Computed values

[DFT (PBEsol)] tantalum nickel antimonide (TaNi6Sb) [P4/mmm, No. 123]: lowest Γ-point phonon frequency excluding acoustic modes (imaginary reported as negative) = 108.5 cm⁻¹
[rev-vdW-DF2] NaGaSSe [P3m1, No. 156] (remark: doubtful): c-axis lattice parameter = 8.613 Å
[HSE06 hybrid DFT] anti-Ruddlesden–Popper Ca4As2O [I4/mmm], -0.75% biaxial strain in the (100) plane: volume per atom = 22.5 Å³ per atom
[AM05] MoRu2 [C2/m], +2% uniaxial strain along [100]: N(E) within ~0.2 eV of EF = 0.836 states/eV per atom, E(ε) − E(0) = 7.389 meV atom⁻¹, uniaxial stress (tension positive) = 8.311 GPa
[DFT (PBEsol)] tin molybdenum germanide (SnMoGe2) [Pmc2_1, No. 26]: volume per atom = 20.0 Å³ per atom
[PET-OMat-S (machine-learned potential)] Ru4CoAu4 [I4/mmm], -3.6% biaxial strain in the (100) plane, other dimensions held: E(ε) − E(0) = 58.33 meV atom⁻¹, average in-plane normal stress (+ tensile, − compressive) = -18.60 GPa
[r²SCAN+SOC] intermetallic Zr5Zn2Al [I4/mmm, No. 139]: N(E) within ~0.2 eV of EF = 0.825 states/eV per atom
[SOGGA11] B8AsP3Sb4 [C2, No. 5]: hole effective mass mh* harmonically averaged over directions = 0.275 mₑ
[SOGGA] cesium silver fluoride (CsAg3F6) [Cmmm, No. 65]: formation energy per atom = -1.38 eV per atom
[PET-OMat-S (machine-learned potential)] intermetallic Ag3Cu3Pt [Cmcm, No. 63], biaxially strained by -0.5% in the (100) plane: volume per atom = 14.9 Å³ per atom
[r2SCAN meta-GGA] intermetallic Nb5WCo4 [P4/mmm, No. 123]: volume per atom = 14.6 Å³ per atom
[DFT (PBEsol)] sodium cadmium gallium oxide (NaCd2GaO4) [I-42m, No. 121]: effective mass of electrons = 0.19 mₑ
[HSE06 hybrid DFT] TiSi3TaC5 [P3m1, No. 156] (remark: doubtful: it includes the strain energy of another functional's geometry): formation energy per atom = -0.15 eV per atom
[PBEsol+SOC] intermetallic CrCu2 [I4/mmm, No. 139], using the CrAu2 cell parameters: net magnetic moment μ = 0.00 μ_B/atom
[PET-OMat-S (machine-learned potential)] intermetallic AgCuAl4 [C2/m, No. 12]: Hill shear modulus = 21.06 GPa, Hill-averaged Young's modulus = 58.37 GPa, Poisson's ratio (Voigt–Reuss–Hill average) = 0.386, polycrystalline longitudinal sound velocity = 4.827 km/s, S-wave velocity of the polycrystalline material = 2.079 km/s, θD from elastic constants = 278.3 K
[PBEsol+DMFT] WMo2TaO8 [P2/m]: largest screened d-shell local moment in the paramagnetic phase = 0.579 μ_B, largest instantaneous d-shell magnetic moment = 1.772 μ_B, quasiparticle mass renormalisation = 1.496
[SevenNet-l3i5 (machine-learned potential)] NbMoS4, sheet, +2% biaxial strain in its plane: E(ε) − E(0) = 10.72 meV atom⁻¹, average in-plane stress (tensile positive) = 2.701 N/m
[r2SCAN meta-GGA] beryllium zinc sulfide (Be2Zn3S5) [R3m, No. 160], at p = 10 GPa: change in cell volume = -9.241 %
[MACE-MPA-0 (machine-learned potential)] nickel germanide (NiGe) [C2/m, No. 12]: volume per atom = 13.6 Å³ per atom [experiment: NiGe (Pnma): volume 13.40 Å³/atom (diffraction)]
[DFT (PBEsol)] copper indium tin antimonide (Cu4InSn2Sb) [I4/mmm, No. 139]: lowest Γ-point phonon frequency excluding acoustic modes (imaginary reported as negative) = -40.87 cm⁻¹
[DFT (PBEsol)] beryllium phosphide (BeP2) [P2_1/c, No. 14], at p = 2.5 GPa: hole effective mass mh* harmonically averaged over directions = 0.401 mₑ
[r2SCAN meta-GGA] CoPt [P4/nmm]: bulk modulus K = 239 GPa
[r²SCAN+rVV10] 1T-VTe2 [P-3m1, No. 164], biaxially strained by -3% in the (0001) plane: N(E) within ~0.2 eV of EF = 0.606 states/eV per atom, average band velocity magnitude at EF = 2.332 10⁵ m/s, spin polarization near the Fermi level = 73.82 %, maximum local spin moment = 1.580 μ_B
[CHGNet 0.3.0 (machine-learned potential)] molybdenum iridium oxide (Mo2IrO6) [P-3m1, No. 164] (remark: not the ground state): volume per atom = 10.4 Å³ per atom